Calculations on ZrSSe in Cm (on the lattice of MoSSe) with SOGGA yield a mean density of states in a window of roughly ±0.2 eV centred on E_F of 0.394 states/eV per atom.
With PBEsol, we obtain for Nb in Im-3m (-1% uniaxial strain along [001]) a mean density of states in a window of roughly ±0.2 eV centred on E_F of 1.525 states/eV per atom, an average band velocity magnitude at E_F of 5.604 10⁵ m/s, a strain energy E_s of 0.758 meV/atom and a uniaxial normal stress (compression negative) of -1.490 GPa.
With optB88-vdW, we obtain for hexagonal Y6CoBiSb in P-6, #174 (+1% isotropic strain within the (10-10) plane) (remark: doubtful: the average over energy may be far from the value at the Fermi level itself, and can even change the other way) a mean density of states in a window of roughly ±0.2 eV centred on E_F of 1.297 states/eV per atom.
With r2SCAN+D3(BJ), we obtain for rhombohedral Nb2GeSe2 in R-3m, #166 a mean density of states in a window of roughly ±0.2 eV centred on E_F of 0.491 states/eV per atom.
Calculations on Hf5Ga2C3 in R-3m with r²SCAN yield a mean density of states in a window of roughly ±0.2 eV centred on E_F of 0.244 states/eV per atom.
Calculations on hexagonal Mn6Bi2P in P-62m, #189 (FM state) with optB88-vdW yield a mean density of states in a window of roughly ±0.2 eV centred on E_F of 0.654 states/eV per atom, a spin polarisation near the Fermi level of -40.30 % and a maximum spin magnetic moment on a single atom of 2.912 Bohr magnetons.
With r²SCAN, we obtain for orthorhombic TiIr2 in Cmmm, #65 a mean density of states in a window of roughly ±0.2 eV centred on E_F of 0.570 states/eV per atom, an isotropic shear modulus μ (Hill approximation) of 141.3 GPa, a Young's modulus E in the Hill approximation of 364.1 GPa, a Poisson's ratio ν_H in the Hill approximation of 0.289, a v_L (polycrystal) of 5.370 km/s and a polycrystalline transverse sound velocity of 2.928 km/s.
Calculations on orthorhombic FeIr2Co in Pmmn, #59 (-1% isotropic strain within the (001) plane) with PBEsol yield a mean density of states in a window of roughly ±0.2 eV centred on E_F of 1.276 states/eV per atom, a spin polarisation near the Fermi level of 25.54 %, a maximum spin magnetic moment on a single atom of 1.803 Bohr magnetons, a strain energy E_s of 4.775 meV/atom and an avg. in-plane stress (+ = tension) of -5.997 GPa.
Calculations on cubic Ca3IrO6 in Fm-3m, #225 with r2SCAN-L (remark: doubtful: the run may have ended in a false, metastable or unconverged electronic or spin state) yield a mean density of states in a window of roughly ±0.2 eV centred on E_F of 0.710 states/eV per atom and a maximum spin magnetic moment on a single atom of 0.000 Bohr magnetons.
With HSE06, we obtain for orthorhombic Mn5CuGe2 in Amm2, #38 (ε_[010] = -3%, uniaxial) a mean density of states in a window of roughly ±0.2 eV centred on E_F of 0.372 states/eV per atom, a spin polarisation near the Fermi level of -40.17 % and a maximum spin magnetic moment on a single atom of 4.028 Bohr magnetons.
With PBEsol, we obtain for tetragonal NpRu2Ge2 in I4/mmm, #139 a mean density of states in a window of roughly ±0.2 eV centred on E_F of 2.220 states/eV per atom, a spin polarisation near the Fermi level of 78.66 % and a maximum spin magnetic moment on a single atom of 3.547 Bohr magnetons.
Experiment gives unstrained NbCo2Al (Fm-3m) an ordered moment of 0.67 μB (for Co). With vdW-DF-cx, we obtain for Heusler NbCo2Al (ε_[001] = -0.5%, uniaxial) a mean density of states in a window of roughly ±0.2 eV centred on E_F of 0.406 states/eV per atom, an average band velocity magnitude at E_F of 2.857 10⁵ m/s, a spin polarisation near the Fermi level of 33.81 % and a maximum spin magnetic moment on a single atom of 0.993 Bohr magnetons.
With PBEsol, we obtain for trigonal Co2BiO6 in P-31m, #162 a mean density of states in a window of roughly ±0.2 eV centred on E_F of 0.621 states/eV per atom, a spin polarisation near the Fermi level of -50.75 % and a maximum spin magnetic moment on a single atom of 0.514 Bohr magnetons.
Calculations on a 2D slab of MoReSe4 with PBEsol yield a mean density of states in a window of roughly ±0.2 eV centred on E_F of 0.425 states/eV per atom.
Calculations on orthorhombic MoAu5 in Cmmm, #65 (in the MoRh5 lattice) with PBEsol yield a mean density of states in a window of roughly ±0.2 eV centred on E_F of 0.936 states/eV per atom, a spin polarisation near the Fermi level of 2.33 %, an isotropic shear modulus μ (Hill approximation) of 67.49 GPa, a Young's modulus E in the Hill approximation of 193.7 GPa, a maximum spin magnetic moment on a single atom of 0.526 Bohr magnetons and a Poisson's ratio ν_H in the Hill approximation of 0.435.
With r²SCAN, we obtain for rhombohedral HfPd4Al3 in R-3m, #166 ((0001)-plane biaxial strain: -3%, cell clamped out of plane) a mean density of states in a window of roughly ±0.2 eV centred on E_F of 0.454 states/eV per atom, a strain energy E_s of 35.38 meV/atom and an avg. in-plane stress (+ = tension) of -13.35 GPa.
Calculations on tetragonal Mg2LaSi2 in P4/mmm, #123 with AM05 yield a mean density of states in a window of roughly ±0.2 eV centred on E_F of 0.339 states/eV per atom.
With TPSS, we obtain for cubic YbCu2 in Fd-3m, #227 (in the YbPt2 lattice) (remark: 4f moments left out) a mean density of states in a window of roughly ±0.2 eV centred on E_F of 0.688 states/eV per atom and a maximum spin magnetic moment on a single atom of 0.000 Bohr magnetons.
Calculations on tetragonal MoNi2Ag in P4/mmm, #123 (in the MoNi2Zn lattice) with LDA yield a mean density of states in a window of roughly ±0.2 eV centred on E_F of 0.627 states/eV per atom and an average band velocity magnitude at E_F of 4.664 10⁵ m/s.
With HSE06, we obtain for monoclinic ordered TiSSe0.5Te0.5 in Pm, #6 a mean density of states in a window of roughly ±0.2 eV centred on E_F of 0.257 states/eV per atom.
Calculations on tetragonal Co2Fe2PtNi3 in I4mm, #107 with WC yield a mean density of states in a window of roughly ±0.2 eV centred on E_F of 0.861 states/eV per atom, a spin polarisation near the Fermi level of -68.67 % and a maximum spin magnetic moment on a single atom of 2.725 Bohr magnetons.
Calculations on Ni3C in P6322 with r²SCAN yield a mean density of states in a window of roughly ±0.2 eV centred on E_F of 0.621 states/eV per atom and an energy relative to the R-3c phase of 1.68 meV/atom.
With HSE06, we obtain for tetragonal indium metal in I4/mmm, #139 a mean density of states in a window of roughly ±0.2 eV centred on E_F of 0.358 states/eV per atom and an average band velocity magnitude at E_F of 18.20 10⁵ m/s.
With BEEF-vdW, we obtain for monoclinic NbPd in P2/m, #10 a mean density of states in a window of roughly ±0.2 eV centred on E_F of 0.759 states/eV per atom.
With MS-B86bl, we obtain for UFeAs2 in P4/nmm a mean density of states in a window of roughly ±0.2 eV centred on E_F of 1.264 states/eV per atom, a spin polarisation near the Fermi level of 36.13 % and a maximum spin magnetic moment on a single atom of 0.701 Bohr magnetons.
Calculations on trigonal Zr3CrAl2C2 in P3m1, #156 with r²SCAN yield a mean density of states in a window of roughly ±0.2 eV centred on E_F of 0.336 states/eV per atom, a spin polarisation near the Fermi level of 13.15 % and a maximum spin magnetic moment on a single atom of 2.425 Bohr magnetons.
Calculations on monoclinic ordered FeNi2Se0.5S1.5 in Cm, #8 with HSE06 (remark: doubtful: the run may have ended in a false, metastable or unconverged electronic or spin state) yield a mean density of states in a window of roughly ±0.2 eV centred on E_F of 0.198 states/eV per atom.
Calculations on LaAuZn2Si in Imm2 (-1.2% uniaxial strain along [100]) with r²SCAN yield a mean density of states in a window of roughly ±0.2 eV centred on E_F of 0.334 states/eV per atom, a strain energy E_s of 0.975 meV/atom and a uniaxial normal stress (compression negative) of -1.223 GPa.
With PBEsol, we obtain for Al4N2AsSb in P3m1 (at 10 GPa) a mean density of states in a window of roughly ±0.2 eV centred on E_F of 0.253 states/eV per atom.
With HSE06, we obtain for hexagonal Pt5Cu in P-6m2, #187 a mean density of states in a window of roughly ±0.2 eV centred on E_F of 0.835 states/eV per atom.
With r²SCAN, we obtain for monoclinic NiLi2CuO4 in P2/m, #10 a mean density of states in a window of roughly ±0.2 eV centred on E_F of 0.260 states/eV per atom, a spin polarisation near the Fermi level of 9.26 % and a maximum spin magnetic moment on a single atom of 0.914 Bohr magnetons.
Calculations on tetragonal AgCrRh2 in P4/mmm, #123 (in the MgCrRh2 lattice) with r2SCAN+SOC yield a mean density of states in a window of roughly ±0.2 eV centred on E_F of 0.882 states/eV per atom, a maximum spin magnetic moment on a single atom of 2.607 Bohr magnetons and a largest single-atom μ_orb (magnitude) of 0.025 Bohr magnetons.